How well do first-principles methods describe C11H19NO4 (P1)?

Volume
- calculated, r²SCAN+rVV10: 8.17 Å³/atom
- expt.: 9.08 Å³/atom (293 K, diffraction)